Computed values

Calculations on TaW (space group P2/m) with LDA yield an average DOS within approximately ±0.4 eV of the Fermi level of 0.740 states/eV per atom. With BLYP, we obtain for ScSnSe$_{2}$I (100) (space group I$\bar{4}$m2) (film thickness 4.5 Å) a conduction band minimum below the vacuum level of 3.8 eV. With WC, we obtain for ScVC$_{2}$ (11$\bar{2}$0) (space group R$\bar{3}$m) (film thickness 6.1 Å) (remark: doubtful: it includes the strain energy of another functional's geometry) a γ$_{surf}$ of 2.7 J m-2. With SCAN, we obtain for RbKSn2O3 (space group R-3m) (remark: doubtful: the cell and its end members may not have kept one structure) a ΔH$_{mix}$ relative to K$_{2}$Sn$_{2}$O$_{3}$ (R$\bar{3}$m) and Rb$_{2}$Sn$_{2}$O$_{3}$ (R$\bar{3}$m) of 5.597 meV per atom. With r2SCAN, we obtain for the (001) surface of RuIn3 (space group P42/mnm) (7.2 Å film) a work function of 4.3 eV. Calculations on Sb2Se2Te (space group R-3m) with PET-OMat-S+D3(BJ) (machine-learned potential) yield an average volume per atom of 28 Å³ per atom. Measurements on Sb2Se2Te (R3m) find a volume of 28.79 Å³/atom (diffraction). With PBEsol, we obtain for Ga$_{2}$Al$_{2}$As$_{3}$Bi (space group Pm) (remark: doubtful: it includes the strain energy of another functional's geometry) a formation energy from the elements of -0.2 eV atom⁻¹. Calculations on Mo2WC3 (space group R32) with PBEsol yield an average DOS within approximately ±0.4 eV of the Fermi level of 0.204 states/eV per atom. Calculations on a 2D sheet of TiSnS$_{4}$ (space group P2/m) (2-layer) with rVV10 yield a work function of 6.5 eV. Calculations on a 2D sheet of Sn$_{2}$Pt$_{2}$Se$_{5}$S$_{3}$ with PBE yield an enthalpy of mixing from the two-dimensional end members SnPtS$_{4}$ and SnPtSe$_{4}$ of the same structure type of 16.70 meV per atom. With PBE, we obtain for NbVO$_{5}$ (100) (space group Pmn2$_{1}$) (film thickness 3.7 Å) a conduction band minimum below the vacuum level of 4.7 eV. With rSCAN, we obtain for spinel ZnNi$_{2}$O$_{4}$ an average volume per atom of 10 Å³ per atom. Calculations on Ni$_{3}$Sn$_{4}$ (001) (space group C2/m) (film thickness 9.9 Å) with LDA yield an average DOS within approximately ±0.2 eV of the Fermi level of 0.549 states/eV per atom. Calculations on a neutral Si-site vacancy (V$_\text{Si}$) in α-cristobalite silicon dioxide (24-atom cell, O-rich growth conditions) with MACE-MPA-0 (machine-learned potential) yield a defect formation energy of 7.0 eV. With r2SCAN, we obtain for Fe$_{3}$NiP$_{2}$ (100) (space group Pmn2$_{1}$) (film thickness 5.3 Å) (remark: doubtful: it includes the strain energy of another functional's geometry) a γ$_{surf}$ of 1.9 J m-2. With HSEsol, we obtain for BaYbPBr (space group R3m) (remark: 4f levels left out) a computed minimum direct band gap of 2.096 eV. Calculations on InGaS$_{2}$ (space group R3m) with PBE+D3(BJ) yield a cell parameter a of 3.726 Å and a lattice parameter c of 23.64 Å. Calculations on PaSO (110) (space group F$\bar{4}$3m) (film thickness 10.5 Å) with r2SCAN yield a γ$_{surf}$ of -0.8 J m-2. Calculations on LaIrNiAs2 (space group P4/nmm) with r2SCAN yield an average DOS within approximately ±0.2 eV of the Fermi level of 0.496 states/eV per atom. Calculations on cadmium orthosilicate (010) (space group Pbam) (film thickness 14.6 Å) with r2SCAN yield a γ$_{surf}$ of 1.5 J m-2. With rev-vdW-DF2, we obtain for ferrous iodide (space group P$\bar{3}$m1) (remark: not the ground state) a cell parameter a of 3.961 Å, a lattice parameter c of 6.710 Å, a calculated density of 5.639 g/cm³, an average nearest-neighbor distance of 2.803 Å and an average interlayer distance d of 6.710 Å. In experiments on it, a = 4.04, c = 6.75 Å (CdI2 type) and the density is 5315 kg/m³ (hexagonal, 298 K). With PET-OMAD-S (machine-learned potential), we obtain for TiVC$_{2}$ (space group P4/mmm) an average volume per atom of 9 Å³ per atom. Calculations on a neutral La-site vacancy (V$_\text{La}$) in lanthanum aluminum oxide (space group I4/mcm) (calculated in a cell of 40 atoms) with PBE yield an average outward displacement of the defect's nearest neighbors of 0.091 Å and a maximum host-atom displacement of 0.306 Å. Calculations on a (001) surface slab of niobium(IV) carbide (thickness ≈ 9 Å) with PBE yield a cell parameter a of 3.170 Å, an average nearest-neighbor distance of 2.141 Å and an out-of-plane distance between the outermost atoms of 6.778 Å.